[DFT (PBE)] BiPbSbSn in R3m, no. 160, at 1.5 GPa: density = 8.691 g/cm³, longest distance from Bi to its first shell of neighbours = 3.948 Å, change in volume = -9.671 %
[DFT (PBEsol)] BaNi2V2O8 in R-3: density = 5.055 g/cm³, mean distance to the nearest neighbour = 1.852 Å, lattice constant a = 4.941 Å, lattice constant c = 22.59 Å, mean distance from the V site to its 4 nearest neighbours = 1.730 Å [lab value: a = 5.028, c = 22.345 Å]
[DFT (PBEsol)] Ca3CdPbPt3 in R-3m, no. 166: density = 9.249 g/cm³, mean distance to the nearest neighbour = 2.907 Å, lattice constant a = 7.266 Å, lattice constant c = 12.08 Å, mean distance from the Pt site to its 12 nearest neighbours = 3.270 Å
[DFT (PBEsol)] titanium(IV) oxide in Fd-3m, no. 227: density = 1.837 g/cm³, mean distance to the nearest neighbour = 1.803 Å, lattice constant a = 8.328 Å, mean distance from the Ti site to its 4 nearest neighbours = 1.803 Å [lab value: TiO2 (rutile, P42/mnm): density 4.25 g/cm³]
[DFT (PBE)] In3Ga2NSb4 in R3m: density = 5.525 g/cm³, mean distance to the nearest neighbour = 2.556 Å, lattice constant a = 4.361 Å, lattice constant c = 53.92 Å, mean distance from the N site to its 4 nearest neighbours = 2.408 Å
[DFT (PBE)] BN in F-43m, -1% biaxial strain in the (001) plane: density = 3.514 g/cm³, mean distance to the nearest neighbour = 1.562 Å, shortest distance from B to its first shell of neighbours = 1.562 Å, longest distance from B to its first shell of neighbours = 1.562 Å, strain normal to the (001) plane = 0.434 % [lab value: unstrained BN (cubic (β), F-43m): density 3.48 g/cm³]
[DFT (PBEsol)] orthorhombic lanthanum scandium oxide in Pnma, no. 62: density = 5.886 g/cm³, mean distance to the nearest neighbour = 2.145 Å, lattice constant a = 5.767 Å, lattice constant b = 8.042 Å, lattice constant c = 5.641 Å, shortest distance from Sc to another atom = 2.086 Å [lab value: density 5.786 g/cm³ (perovskite, from unit-cell volume), a = 5.791, b = 8.095, c = 5.68 Å (diffraction, on the paper's own axes)]
[r2SCAN meta-GGA] La2O2Sc in I4/mmm, no. 139 (remark: doubtful: a missing or small moment may come from starting with too little spin, or none): density = 4.251 g/cm³, mean distance to the nearest neighbour = 2.691 Å, lattice constant a = 4.021 Å, lattice constant c = 17.14 Å, mean distance from the Sc site to its 20 nearest neighbours = 4.366 Å
[DFT (PBE)] AgCrF6K2 in Fm-3m, no. 225: density = 3.601 g/cm³, mean distance to the nearest neighbour = 2.207 Å, lattice constant a = 8.659 Å, mean distance from the Cr site to its 6 nearest neighbours = 1.934 Å
[DFT (PBEsol)] Mg3Al in Pm-3m: density = 2.010 g/cm³, mean distance to the nearest neighbour = 3.078 Å, lattice constant a = 4.353 Å, mean distance from the Al site to its 12 nearest neighbours = 3.078 Å
[DFT (PBE)] cobalt monotelluride in P63/mmc, no. 194: density = 8.879 g/cm³, mean distance to the nearest neighbour = 2.613 Å, lattice constant a = 3.904 Å, lattice constant c = 5.287 Å, mean distance from the Co site to its 8 nearest neighbours = 2.620 Å [lab value: density 8.8 g/cm³ (hexagonal, 298 K), a = 3.886, c = 5.36 Å (NiAs type)]
[DFT (PBE)] half-Heusler FeSbTa in F-43m, no. 216, uniaxial [110] strain of -1.5%: density = 11.35 g/cm³, mean distance to the nearest neighbour = 2.556 Å, shortest distance from Ta to its first shell of neighbours = 2.552 Å, longest distance from Ta to its first shell of neighbours = 2.594 Å, mean transverse strain = 0.466 %
[PBE+D3(BJ)] ordered Al0.5Ga0.5P in P-3m1, no. 164: density = 3.103 g/cm³, mean distance to the nearest neighbour = 2.306 Å, lattice constant a = 3.852 Å, lattice constant c = 13.21 Å, mean distance from the Ga site to its 3 nearest neighbours = 2.314 Å
[DFT (PBEsol)] Cs2F6LiMn in Fm-3m, no. 225: density = 4.799 g/cm³, mean distance to the nearest neighbour = 2.202 Å, lattice constant a = 8.487 Å, mean distance from the Cs site to its 12 nearest neighbours = 3.005 Å
[r2SCAN meta-GGA] Li3PO4 in Pnma: density = 2.478 g/cm³, mean distance to the nearest neighbour = 1.682 Å, lattice constant a = 10.41 Å, lattice constant b = 6.090 Å, lattice constant c = 4.897 Å, mean distance from the P site to its 4 nearest neighbours = 1.542 Å [lab value: density 2.45 g/cm³ (orthorhombic (S1_2)), a = 10.475, b = 6.115, c = 4.923 Å (diffraction, on the paper's own axes)]
[r2SCAN meta-GGA] Ba2O9Sn3Sr in P4/mmm, no. 123: density = 6.863 g/cm³, mean distance to the nearest neighbour = 2.219 Å, lattice constant a = 4.113 Å, lattice constant c = 12.34 Å, mean distance from the Sn site to its 6 nearest neighbours = 2.056 Å
[PBE+D3(BJ)] As2SbTe3 in P3m1, no. 156: density = 6.607 g/cm³, mean distance to the nearest neighbour = 2.874 Å, lattice constant a = 4.109 Å, lattice constant c = 22.49 Å, mean distance from the As site to its first shell of neighbours = 2.888 Å
[DFT (PBEsol)] InGaScAlS6 in R3: density = 3.854 g/cm³, mean distance to the nearest neighbour = 2.432 Å, lattice constant a = 6.292 Å, lattice constant c = 16.92 Å, mean distance from the S site to its 4 nearest neighbours = 2.518 Å
[DFT (PBE)] ordered Mg0.5Cd0.5Te in P-4m2, no. 115: density = 4.606 g/cm³, mean distance to the nearest neighbour = 2.830 Å, lattice constant a = 4.650 Å, lattice constant c = 6.536 Å, mean distance from the Mg site to its 4 nearest neighbours = 2.818 Å
[DFT (PBEsol)] ordered Ga0.5Al0.5N in P3m1, no. 156: density = 4.737 g/cm³, mean distance to the nearest neighbour = 1.909 Å, lattice constant a = 3.147 Å, lattice constant c = 5.098 Å, shortest distance from Ga to another atom = 1.934 Å
[DFT (PBEsol)] CoFeLi2O4 in R-3m, no. 166 (remark: doubtful: the cells may be in different spin or electronic states, so their differences needn't come from the stated change): density = 5.054 g/cm³, mean distance to the nearest neighbour = 1.955 Å
[DFT (PBEsol)] epsilon-HfH2 in I4/mmm: density = 11.79 g/cm³, mean distance to the nearest neighbour = 2.031 Å, lattice constant a = 3.468 Å, lattice constant c = 4.228 Å, mean distance from the Hf site to its 8 nearest neighbours = 2.031 Å [lab value: density 11.4 g/cm³, a = 3.461, c = 4.395 Å (diffraction)]
[DFT (PBE)] Ag2LaMg in Fm-3m, no. 225: density = 6.565 g/cm³, mean distance to the nearest neighbour = 3.146 Å, lattice constant a = 7.265 Å, mean distance from the La site to its 8 nearest neighbours = 3.146 Å
[DFT (PBE)] BaHf2O6Sr in P4/nbm, no. 125: density = 7.831 g/cm³, mean distance to the nearest neighbour = 2.216 Å, lattice constant a = 5.861 Å, lattice constant c = 8.369 Å
[DFT (PBEsol)] N5TaW4 in P-6m2, no. 187: density = 16.05 g/cm³, mean distance to the nearest neighbour = 2.183 Å, lattice constant a = 2.862 Å, lattice constant c = 14.39 Å, mean distance from the W site to its 6 nearest neighbours = 2.188 Å
[DFT-LDA] CaCuP in P63/mmc: density = 4.306 g/cm³, mean distance to the nearest neighbour = 2.514 Å, lattice constant a = 3.948 Å, lattice constant c = 7.690 Å, mean distance from the Ca site to its 12 nearest neighbours = 2.982 Å [lab value: a = 4.055 Å (X-ray diffraction)]
[DFT (PBE)] rhombohedral lithium metaniobate in R3c, no. 161: density = 4.518 g/cm³, mean distance to the nearest neighbour = 1.924 Å, lattice constant a = 5.185 Å, lattice constant c = 14.00 Å, shortest distance from Nb to another atom = 1.885 Å [lab value: density 4.61 g/cm³, a = 5.15, c = 13.863 Å (ferroelectric, single crystal, 298 K)]
[DFT-LDA] TiW2HfSi4 in Pmm2: density = 9.798 g/cm³, mean distance to the nearest neighbour = 2.564 Å, lattice constant a = 2.964 Å, lattice constant b = 7.909 Å, lattice constant c = 5.107 Å, mean distance from the Hf site to its 12 nearest neighbours = 2.830 Å
[DFT (PBEsol)] Ge4LiScZn4 in P4mm, no. 99: density = 5.675 g/cm³, mean distance to the nearest neighbour = 2.545 Å, lattice constant a = 4.051 Å, lattice constant c = 10.77 Å, mean distance from the Sc site to its 16 nearest neighbours = 3.218 Å
[r2SCAN+D3(BJ)] Au4Ga4SSe7 in P3m1, no. 156: density = 6.703 g/cm³, mean distance to the nearest neighbour = 2.446 Å, lattice constant a = 3.933 Å, lattice constant c = 30.55 Å, mean distance from the Au site to its 4 nearest neighbours = 2.519 Å
[DFT (PBEsol)] monoclinic barium bismuth oxide in C2/m, no. 12: density = 7.934 g/cm³, mean distance to the nearest neighbour = 2.265 Å, lattice constant a = 10.63 Å, lattice constant b = 6.137 Å, lattice constant c = 6.202 Å, β of the conventional cell = 125.3 ° [lab value: a = 6.182, b = 6.136, c = 8.663 Å (monoclinic distorted perovskite, ceramic, 300 K, X-ray powder diffraction, on the paper's own axes); BaBiO3 (orthorhombic): density 7.88 g/cm³]
[r2SCAN meta-GGA] I6Li2Pd in I4/mmm, no. 139: density = 4.481 g/cm³, mean distance to the nearest neighbour = 2.958 Å, lattice constant a = 8.646 Å, lattice constant c = 8.742 Å, mean distance from the Li site to its 8 nearest neighbours = 3.780 Å